Simulation summary

| crystal | symmetry | system | theory | remark | result | expt. |
|---|---|---|---|---|---|---|
| MgPd3Cu2 | P-3m1 | - | r2SCAN | - | lattice parameter a 4.279 angstrom; c-axis length 5.248 angstrom; theoretical density 9.393 g/cm3; mean distance to the closest neighbouring atom 2.594 angstrom; shortest Cu nearest-neighbour distance 2.580 angstrom; first-shell Cu bond distance (max.) 2.668 angstrom | - |
| Ge4SSeTe2 | Fmm2 | - | HSE06 | - | lattice parameter a 7.969 angstrom; lattice constant b 11.65 angstrom; c-axis length 8.665 angstrom; theoretical density 5.423 g/cm3; mean distance to the closest neighbouring atom 2.627 angstrom | - |
| TaW2S4Se2 | P3m1 | +0.75% biaxial strain in the (0001) plane | r²SCAN+D3(BJ) | - | lattice parameter a 3.283 angstrom; c-axis length 19.32 angstrom; theoretical density 7.687 g/cm3; mean distance to the closest neighbouring atom 2.474 angstrom; shortest S nearest-neighbour distance 2.431 angstrom; first-shell S bond distance (max.) 2.433 angstrom | - |
| C14H24Sn2 | C2/m | - | HSE06+D3 | doubtful: two programs disagree under rVV10 | lattice parameter a 14.60 angstrom | - |
| Ga2AgCuW4 | Pm | -1.5% biaxial strain parallel to (001) | r2SCAN | - | lattice parameter a 4.310 angstrom; lattice constant b 3.132 angstrom; c-axis length 9.033 angstrom; theoretical density 14.25 g/cm3; mean distance to the closest neighbouring atom 2.638 angstrom; shortest Ga nearest-neighbour distance 2.590 angstrom | - |
| ZnMoO3 | R3c | - | PBEsol | - | lattice parameter a 5.273 angstrom; c-axis length 13.20 angstrom; theoretical density 6.565 g/cm3; mean distance to the closest neighbouring atom 1.961 angstrom | - |
| VNb3O10 | P1 | -1.6% biaxial strain parallel to (001) | r2SCAN | - | lattice parameter a 4.755 angstrom; lattice constant b 5.428 angstrom; c-axis length 6.768 angstrom; theoretical density 5.116 g/cm3; mean distance to the closest neighbouring atom 1.817 angstrom; shortest Nb nearest-neighbour distance 1.779 angstrom | - |
| chalcopyrite silver aluminum selenide | I-42d | +1% biaxial strain parallel to (001) | HSE06 | - | lattice parameter a 6.067 angstrom; c-axis length 10.81 angstrom; theoretical density 4.886 g/cm3; mean distance to the closest neighbouring atom 2.471 angstrom; shortest Ag nearest-neighbour distance 2.686 angstrom; first-shell Ag bond distance (max.) 2.686 angstrom | unstrained AgAlSe2 (chalcopyrite, I-42d): a = 5.968, c = 10.77 Å (298 K), density = 5.07 g/cm³ (X-ray) |
| LaYSbBi | R3m | -2% uniaxial strain along [11-20] | r2SCAN | - | lattice parameter a 4.549 angstrom; c-axis length 22.44 angstrom; theoretical density 7.008 g/cm3; mean distance to the closest neighbouring atom 3.166 angstrom; shortest Bi nearest-neighbour distance 3.169 angstrom; first-shell Bi bond distance (max.) 3.299 angstrom | - |
| Bi2AcLi2Na | P-3m1 | - | r2SCAN | - | lattice parameter a 4.879 angstrom; c-axis length 7.946 angstrom; theoretical density 6.911 g/cm3; mean distance to the closest neighbouring atom 3.032 angstrom | - |
| AlZnCoBa | R3m | - | r2SCAN | - | lattice parameter a 4.284 angstrom; c-axis length 17.20 angstrom; theoretical density 5.258 g/cm3; mean distance to the closest neighbouring atom 2.645 angstrom; shortest Al nearest-neighbour distance 2.474 angstrom; first-shell Al bond distance (max.) 2.527 angstrom | - |
| Rh2USi2 | Fmmm | +1.5% biaxial strain parallel to (110) | PBEsol | - | lattice parameter a 5.573 angstrom; lattice constant b 5.699 angstrom; c-axis length 10.13 angstrom; theoretical density 10.32 g/cm3; mean distance to the closest neighbouring atom 2.515 angstrom; shortest Si nearest-neighbour distance 2.368 angstrom | - |
| C2H6Cd | P2_1/c | at a pressure of 0.5 GPa | HSE06+D3 | - | lattice parameter a 7.153 angstrom; lattice constant b 7.493 angstrom; c-axis length 7.782 angstrom; theoretical density 2.568 g/cm3; mean distance to the closest neighbouring atom 1.207 angstrom; shortest Cd nearest-neighbour distance 2.130 angstrom | - |
| wolframite nickel tungstate | - | at a pressure of 8 GPa | r2SCAN | - | lattice parameter a 4.506 angstrom; lattice constant b 5.592 angstrom; c-axis length 4.865 angstrom; theoretical density 8.304 g/cm3; mean distance to the closest neighbouring atom 1.871 angstrom; shortest Ni nearest-neighbour distance 2.001 angstrom | NiWO4 (monoclinic wolframite, P2/c): a = 4.599, c = 4.907 Å (diffraction, on the paper's own axes) |
| C2Si3 | Imma | - | r2SCAN | - | lattice parameter a 3.175 angstrom; lattice constant b 3.229 angstrom; c-axis length 24.01 angstrom; theoretical density 2.923 g/cm3; mean distance to the closest neighbouring atom 1.894 angstrom; shortest Si nearest-neighbour distance 1.893 angstrom | - |
| Ga2CoHf6 | P-62m | - | r2SCAN | - | lattice parameter a 7.709 angstrom; c-axis length 3.317 angstrom; theoretical density 12.35 g/cm3; mean distance to the closest neighbouring atom 2.725 angstrom; shortest Co nearest-neighbour distance 2.533 angstrom; first-shell Co bond distance (max.) 2.533 angstrom | - |